Computed values

* GaAl2N3 (Cm), +0.75% biaxial strain in the (010) plane: DFT (PBEsol) theoretical energy band gap 3.24 eV [observed: GaAl2N3 (alloy, P63mc): band gap 4.87 eV (film, optical transmittance and reflectance)]
* Ge8Si7C (#8), -1.6% [001] uniaxial strain: GFN1-xTB (tight binding) (remark: doubtful: so small a gap may close between the k-points) theoretical energy band gap 0.06 eV
* PbZnS2 (#187): HSE06@PBE theoretical energy band gap 1.85 eV
* InAl2As3 (#156), (0001) in-plane biaxial strain of -1%: DFT (PBEsol) theoretical energy band gap 0.82 eV
* Mn3Fe3Sn2N2 (#115), (100) in-plane biaxial strain of +1.6%, no out-of-plane cell relaxation: DFT (PBEsol) theoretical energy band gap 0.00 eV
* B1 RbH: r2SCAN meta-GGA theoretical energy band gap 3.30 eV [observed: optical gap 4.91 eV (at an unstated temperature, by optical transmission)]
* ScAuSi (#187): AM05 theoretical energy band gap 0.00 eV
* Hg11Ga4P4Cl16 (#12), +2% strain along the [001] axis, no transverse cell relaxation: r²SCAN+D4 theoretical energy band gap 2.33 eV
* ordered W0.5Mo0.5N (#9), (010) in-plane biaxial strain of +1.5%: DFT (PBE) theoretical energy band gap 0.00 eV
* ordered In0.5Al0.5Sb (#156): AM05 theoretical energy band gap 0.16 eV
* PbSi2C2Sn (#156), (0001) in-plane biaxial strain of +1.5%, no out-of-plane cell relaxation: rev-vdW-DF2 theoretical energy band gap 0.00 eV
* ordered CuGa0.5In0.5O2 (#164): HSE06 hybrid DFT theoretical energy band gap 1.83 eV
* RuFe (#8), (001) in-plane biaxial strain of +1%: DFT (PBEsol) (remark: doubtful) theoretical energy band gap 0.00 eV
* ordered Al0.6In0.2Ga0.2N (#160): HSE03 theoretical energy band gap 3.75 eV
* Ru3PtNi8 (#12), cell parameters taken from Fe3PtNi8: DFT (PBEsol) theoretical energy band gap 0.00 eV
* AlB3P4 (#215): DFT-LDA theoretical energy band gap 0.81 eV